Cu3CTe (space group No. 47) | optB88-vdW | average volume per atom 15.7 A^3/atom
Ba2SrTi3O9 (space group Pmm2), -1% uniaxial strain along [010] | GGA-PBE | average volume per atom 13.0 A^3/atom
epsilon-FeSi (space group P213), +1% biaxial strain in the (111) plane | CHGNet 0.3.0 (machine-learned potential) | average volume per atom 11.1 A^3/atom
ordered Sc0.5Ga0.5N (space group No. 166) | PET-OMat-S (machine-learned potential) | average volume per atom 10.7 A^3/atom
CuCr2Se4 (space group Fd-3m) | SevenNet-l3i5 (machine-learned potential) | average volume per atom 20.1 A^3/atom [measured: volume = 19.72 Å³/atom (293 K, diffraction)]
HfZrW2Mo2 (space group Imm2), at 9 GPa | GGA-PBEsol | average volume per atom 17.2 A^3/atom
InGa5N6 (indium gallium nitride) (space group No. 156), +3% equibiaxial strain in (0001) | PET-OMat-S (machine-learned potential) | average volume per atom 13.0 A^3/atom
PbGe3Se4 (space group No. 6) | rev-vdW-DF2 | average volume per atom 24.9 A^3/atom
CdIn2GeO6 (space group No. 187) | GGA-PBEsol | average volume per atom 13.1 A^3/atom
normal spinel Mg2SnO4 (space group No. 227) | GGA-PBE | average volume per atom 11.6 A^3/atom
H2ZrTeO6 (space group No. 148), external pressure of 8 GPa | r²SCAN | average volume per atom 8.9 A^3/atom
KNbSe3 (space group R3m) | MS2 | average volume per atom 27.2 A^3/atom